Computed values

At the HSE06@PBE level, hexagonal Li3Sb in P63/mmc shows a calculated lowest direct band-gap energy E_dir of 2.475 eV. Experiment gives Li3Sb (Fm-3m) a smallest direct gap of 3.1 eV (film, optical).